{"formula": "RbSb", "sg": "P212121", "measured": "volume 42.17 Å³/atom (diffraction)", "xc": "vdW-DF3-opt2", "average volume per atom [Å³ per atom]": 42}
{"formula": "cubic ScCo2", "sg": "Fd-3m", "measured": "volume 13.63 Å³/atom (diffraction)", "xc": "revTPSS", "average volume per atom [Å³ per atom]": 13}
{"formula": "monoclinic BaTi5O11", "sg": "P21/c", "measured": "volume 11.77 Å³/atom (diffraction)", "xc": "r2SCAN", "average volume per atom [Å³ per atom]": 12}
{"formula": "cubic CdO", "sg": "Fm-3m", "measured": "volume 12.94 Å³/atom (diffraction)", "xc": "vdW-DF2", "average volume per atom [Å³ per atom]": 14}
{"formula": "CrB-type ZrPd", "xc": "HSE06", "average volume per atom [Å³ per atom]": 19}
{"formula": "monazite EuPO4", "measured": "volume 11.57 Å³/atom (diffraction)", "xc": "LAK", "average volume per atom [Å³ per atom]": 12}
{"formula": "cubic perovskite CsSnCl3", "measured": "volume 33.35 Å³/atom (diffraction)", "xc": "r2SCAN+D3", "average volume per atom [Å³ per atom]": 34}
{"formula": "Mg10Si3O14(OH)4", "sg": "Pnn2", "measured": "volume 8.94 Å³/atom (diffraction)", "xc": "revPBE+D3", "average volume per atom [Å³ per atom]": 9}
{"formula": "monoclinic K2CuGa3Se6", "sg": "C2/c", "measured": "volume 26.18 Å³/atom (293 K, diffraction)", "xc": "optB86b-vdW", "average volume per atom [Å³ per atom]": 26}
{"formula": "Zr5Pb3", "sg": "P63/mcm", "measured": "volume 23.04 Å³/atom (diffraction)", "xc": "PET-OMATPES (a learned potential that was trained on r2SCAN), at its own relaxed structure and not DFT's", "average volume per atom [Å³ per atom]": 24}
{"formula": "trigonal CaZn2P2", "sg": "P-3m1", "measured": "volume 19.31 Å³/atom (diffraction)", "xc": "optB88-vdW", "average volume per atom [Å³ per atom]": 19}
{"formula": "LiFePO4", "sg": "Pnma", "measured": "volume 10.41 Å³/atom (293 K, diffraction)", "xc": "PBE0", "average volume per atom [Å³ per atom]": 10}